When SnSe2 (P-3m1) is measured, the electronic permittivity is 9.4 (along c) and the refractive index is 3.26 (in the basal plane). When SnSe$_2$ (space group Fdd2, no. 43) is calculated with DFT (PBEsol) (remark: doubtful), the average high-frequency dielectric constant is 8.393 and the mean long-wavelength refractive index is 2.897. In the lab, unstrained SiO2 (amorphous) shows a refractive index of 1.46 (infrared). In the lab, unstrained SiO2 (α-quartz, P3121) shows an electronic permittivity of 2.4. We ran DFT-LDA on SiO$_2$ (space group I$\bar{4}$2d, no. 122) ([110] axis strained by +3%, remaining dimensions unchanged) and found that its average high-frequency dielectric constant is 2.204 and its mean long-wavelength refractive index is 1.485. We ran DFT (PBEsol) on ordered Mg$_{0.2}$Cd$_{0.8}$Te (space group Imm2, no. 44) (remark: doubtful) and found that its average high-frequency dielectric constant is 8.042 and its mean long-wavelength refractive index is 2.836. We ran DFT (PBEsol) on Fr2SeS2 (space group Cmc21) (remark: doubtful) and found that its average high-frequency dielectric constant is 4.888 and its mean long-wavelength refractive index is 2.211.